DFT results

LaFe<sub>2</sub>Si<sub>2</sub> in #139; PET-OMat-S (machine-learned potential); formation energy -0.61 eV atom⁻¹
YAg2 in P6/mmm; DFT (PBEsol); volume 21.0 Å3/atom
sodium metagermanate in #36, P = 10 GPa; DFT-LDA; computed band gap 3.68 eV
V<sub>2</sub>WMoS<sub>8</sub> in #187, uniaxially strained by +2% along [1-100]; PBE+D3(BJ); D(E) averaged from about 0.4 eV below to about 0.4 eV above E<sub>F</sub> 0.290 states/eV per atom; spin polarisation near the Fermi level -21.61 %; maximum local spin moment 0.628 μ_B; strain energy 4.100 meV atom⁻¹; uniaxial stress (tension positive) 3.839 GPa
Hg<sub>4</sub>ZnSe<sub>5</sub> in #160, -1% (0001) biaxial strain; CHGNet 0.3.0 (machine-learned potential); volume 29.1 Å3/atom
WMoO6 in Amm2, at 3 GPa; MACE-MPA-0 (machine-learned potential); volume 14.3 Å3/atom
HfZrTi<sub>2</sub>O<sub>8</sub> in #6, uniaxially strained by -1% along [001]; RPBE (remark: doubtful); m<sub>h</sub>* (harmonic average over directions) 2.646 m_e
Co<sub>2</sub>NiSi<sub>6</sub> in #164, +1.2% (11-20) biaxial strain; MACE-MPA-0 (machine-learned potential); volume 13.3 Å3/atom
Pt<sub>3</sub>NiSi<sub>4</sub> in #26, +0.75% (001) biaxial strain; DFT (PBE) (remark: doubtful); strain energy 1.409 meV atom⁻¹
CrNb<sub>2</sub>S<sub>6</sub>, freestanding sheet; DFT (PBE); total magnetic moment per atom 0.37 μB/atom
CSi<sub>5</sub> in #119, +2.25% [100]/[001] shear strain; DFT (PBEsol); mean distance to the closest neighbouring atom 2.154 Å; shortest bond length from Si to its first coordination sphere 2.026 Å; longest center-to-vertex distance in the Si coordination polyhedron 2.307 Å
SiC in P-6m2; GFN1-xTB (tight binding) (remark: without LO-TO splitting); highest phonon wavenumber at q = 0 (without LO–TO splitting) 891 cm⁻¹; vs experiment: SiC (3-layer polytype, F-43m): highest zone-centre phonon 795 cm⁻¹ (Raman)
Ge<sub>2</sub>SiC in #156, P = 12 GPa; LAK; volume 16.7 Å3/atom
TiSnS<sub>2</sub>Se<sub>2</sub>, freestanding sheet, -0.5% in-plane biaxial strain; DFT-LDA; mean distance to the closest neighbouring atom 2.475 Å; separation of the outermost nuclei along the surface normal 3.176 Å; shortest bond length from Se to its first coordination sphere 2.539 Å; longest center-to-vertex distance in the Se coordination polyhedron 2.700 Å
YNbO4 in P-4m2, at 8 GPa; DFT (PBE) (remark: doubtful); effective mass of electrons 0.62 m_e
InGaSc<sub>2</sub>N<sub>4</sub> in #111; PET-OMAD-S+D3(BJ) (machine-learned potential); formation energy -1.04 eV atom⁻¹
NbAlMo in P3m1; WC; computed band gap 0.00 eV
MnVN2 in R-3m, -2% uniaxial strain along [11-20]; DFT (PBE); a-axis lattice constant 2.890 Å; c 14.52 Å; mass density 6.431 g/cm3; mean distance to the closest neighbouring atom 2.042 Å; shortest bond length from V to its first coordination sphere 2.054 Å; longest center-to-vertex distance in the V coordination polyhedron 2.073 Å
rock-salt niobium mononitride; DFT (PBEsol); c<sub>44</sub> 91.19 GPa; isotropic Poisson ratio (VRH) 0.306; isotropic aggregate V<sub>P</sub> 7.950 km/s; polycrystalline transverse sound velocity 4.200 km/s; Θ<sub>D</sub> (elastic) 638.5 K; vs experiment: C44 117 GPa (295 K, neutron scattering), Poisson's ratio 0.26 (sound velocity), Debye temperature 363 K (calorimetric, heat capacity); NbN (hexagonal epsilon-NbN, P63/mmc): longitudinal speed of sound 8.77 km/s (ceramic, 300 K, ultrasonic interferometry), transverse speed of sound 4.91 km/s (ceramic, 300 K, ultrasonic interferometry)
potassium iodide in #221; GW (G0W0 from PBE); computed minimum vertical band gap 5.597 eV; vs experiment: KI (rocksalt, Fm-3m): band gap 6.3 eV (80 K, direct, Γ15(3/2)-Γ1 interband threshold, optical absorption)
olivine lithium ferrophosphate, -1% (001) biaxial strain; DFT (r2SCAN) (remark: not the ground state); maximum local spin moment 3.659 μ_B; vs experiment: unstrained LiFePO4 (Pnma): ordered moment 4.09 μB (for Fe)
MnAu in #221; DFT (r2SCAN) (remark: not the ground state); D(E) averaged from about 0.2 eV below to about 0.2 eV above E<sub>F</sub> 0.411 states/eV per atom; mean magnitude of the group velocity on the Fermi surface 9.550 10⁵ m/s; spin polarisation near the Fermi level -32.82 %; maximum local spin moment 4.167 μ_B; vs experiment: MnAu (body-centred tetragonal, c/a < 1, P4/mmm): ordered moment 4.2 μB (for Mn)
CoNi<sub>4</sub>Si<sub>10</sub> in #166; r2SCAN+rVV10; D(E) averaged from about 0.4 eV below to about 0.4 eV above E<sub>F</sub> 0.213 states/eV per atom
Na<sub>2</sub>TaNbO<sub>6</sub> in #83; DFT (PBEsol) (remark: doubtful); m<sub>h</sub>* (harmonic average over directions) 1.651 m_e